{"formula": "MgAl2S4", "sg": "Imma, No. 74", "measured": "MgAl2S4 (Pnma): optical gap 4.33 eV (at 13 K, by optical absorption, on a single crystal)", "xc": "HSE06", "calculated E_gap [eV]": 2.56}
{"formula": "InAlP2", "sg": "P1, No. 1", "measured": "In0.5Al0.5P (zincblende random alloy, F-43m): smallest direct gap 2.6 eV (film, low-temperature optical absorption)", "xc": "DD-RSH-CAM with spin-orbit coupling", "calculated E_gap [eV]": 2.60}
{"formula": "Ti4WOsPd2", "sg": "P4/mmm, No. 123", "xc": "PBE", "calculated E_gap [eV]": 0.00}
{"formula": "Ba2LuPaO6", "sg": "Fm-3m, No. 225", "xc": "HSE06", "calculated E_gap [eV]": 5.40}
{"formula": "Cs2Pb2(CO3)2(O2)", "sg": "C2/m, No. 12", "xc": "r²SCAN", "calculated E_gap [eV]": 2.83}
{"formula": "CsSnBi", "sg": "Imm2, No. 44", "xc": "HSE06", "calculated E_gap [eV]": 0.96}
{"formula": "Tl2PbGeS4", "sg": "Cc", "xc": "r2SCAN+rVV10", "calculated E_gap [eV]": 1.83}
{"formula": "LiSc3C4", "sg": "Immm, No. 71", "xc": "r²SCAN", "calculated E_gap [eV]": 0.00}